DFT results

With r²SCAN, we obtain for Si3C (P-1) a density of states within about 0.4 eV of the Fermi energy of 0.097 states/eV per atom. With PBE, we obtain for the neutral S self-interstitial in Hf2S (P63/mmc) (24 atoms per supercell) (remark: doubtful: the average over energy may be far from the value at the Fermi level itself, and can even change the other way) a density of states within about 0.4 eV of the Fermi energy of 0.479 states/eV per atom. Calculations on HfTaSi2 (R-3m) with r2SCAN+rVV10 yield a density of states within about 0.4 eV of the Fermi energy of 0.451 states/eV per atom. Calculations on Sr8Pt3Au5As8 (Amm2) with PBE (remark: doubtful) yield a density of states within about 0.4 eV of the Fermi energy of 0.241 states/eV per atom and an energy relative to the composition-weighted average of SrPtAs and SrAuAs in their P63/mmc forms of -6.354 meV/atom. With r²SCAN, we obtain for MoV3O8 (Cm) a density of states within about 0.4 eV of the Fermi energy of 0.264 states/eV per atom, a degree of spin polarisation around EF of 95.30 % and a maximum atom-resolved spin moment of 1.237 μ_B. Calculations on Cl incorporated on the F sublattice (6-fold site) in CsAgF3 perovskite (4.17% Cl-doped) with PBE yield a density of states within about 0.4 eV of the Fermi energy of 0.235 states/eV per atom. Calculations on a neutral vacancy on the vanadium sublattice in VTaSe4 (P-6m2) (24 atoms per supercell) with PBE yield a density of states within about 0.4 eV of the Fermi energy of 0.672 states/eV per atom. With PBE, we obtain for BaZrAl4Ge4 (P2/m) (remark: doubtful: the k-mesh, or the interpolation on it, may be too coarse) a density of states within about 0.4 eV of the Fermi energy of 0.384 states/eV per atom. With PBE, we obtain for RhAl (R-3m) (remark: doubtful) a density of states within about 0.4 eV of the Fermi energy of 0.298 states/eV per atom. Calculations on L10 PtMn with PBEsol yield a density of states within about 0.4 eV of the Fermi energy of 0.449 states/eV per atom, a degree of spin polarisation around EF of -6.10 % and a maximum atom-resolved spin moment of 4.147 μ_B. As measured, it has an ordered moment of 4.3 μB (powder, for Mn, 295 K, neutron diffraction). With r²SCAN, we obtain for Ga incorporated on the Al sublattice (next to 8 Al and 4 Cu) in CuAl3 (C2/m) (2.08% Ga-doped) a density of states within about 0.4 eV of the Fermi energy of 0.314 states/eV per atom. Calculations on In2TeSe (P4/mmm) with PBEsol yield a density of states within about 0.4 eV of the Fermi energy of 0.385 states/eV per atom, a modulus of rigidity (Hill average) of 23.82 GPa, an E_Hill of 62.06 GPa, an energy relative to the composition-weighted average of InTe and InSe in their Fm-3m forms of 26.27 meV/atom, a ν_VRH of 0.303 and a polycrystalline P-wave velocity of 3.542 km s⁻¹. Calculations on P incorporated on the N sublattice in rock salt InN (Fm-3m) (1 of 16 replaced) with LDA yield a density of states within about 0.4 eV of the Fermi energy of 0.076 states/eV per atom. Calculations on a neutral vacancy on the Pt sublattice in Ti2VPt (Fm-3m) (32 atoms per supercell) with PBE yield a density of states within about 0.4 eV of the Fermi energy of 0.994 states/eV per atom, a degree of spin polarisation around EF of -40.88 %, a total spin moment per cell of 9.982 μ_B and a maximum atom-resolved spin moment of 1.602 μ_B. Calculations on LiCuZr4Sb6 (I-42m) with LDA yield a density of states within about 0.4 eV of the Fermi energy of 0.542 states/eV per atom. With rSCAN, we obtain for a neutral vacancy on the W sublattice in WMoSi4 (P21/m) (24 atoms per supercell) a density of states within about 0.4 eV of the Fermi energy of 0.090 states/eV per atom. Calculations on Si2C (C2221) with PBEsol yield a density of states within about 0.4 eV of the Fermi energy of 0.066 states/eV per atom. Calculations on RuCo2Ni2 (R-3m) with PBEsol yield a density of states within about 0.4 eV of the Fermi energy of 1.341 states/eV per atom, a degree of spin polarisation around EF of -36.19 % and a maximum atom-resolved spin moment of 1.757 μ_B. Calculations on a neutral Sb vacancy (site 1 of 2) in Ga3AsSb2 (P3m1) (24-atom cell) with rVV10 (remark: doubtful) yield a density of states within about 0.4 eV of the Fermi energy of 0.175 states/eV per atom. Calculations on KCu4S3 (P4/mmm) with PBEsol (remark: doubtful) yield a density of states within about 0.4 eV of the Fermi energy of 0.403 states/eV per atom. Calculations on Ta2TiVSe8 (C2/m) with vdW-DF-C09 yield a density of states within about 0.4 eV of the Fermi energy of 0.539 states/eV per atom, a degree of spin polarisation around EF of 32.36 % and a maximum atom-resolved spin moment of 1.665 μ_B. Calculations on Au2GaSn2Sb (P-4m2) with r²SCAN (remark: doubtful) yield a density of states within about 0.4 eV of the Fermi energy of 0.457 states/eV per atom. With vdW-DF, we obtain for Ti2TaVSi4 (Pmmm) a density of states within about 0.4 eV of the Fermi energy of 0.619 states/eV per atom. Calculations on H incorporated on the F sublattice in silver subfluoride (Ag2F) (11.1% H-doped) with rev-vdW-DF2 yield a density of states within about 0.4 eV of the Fermi energy of 0.125 states/eV per atom.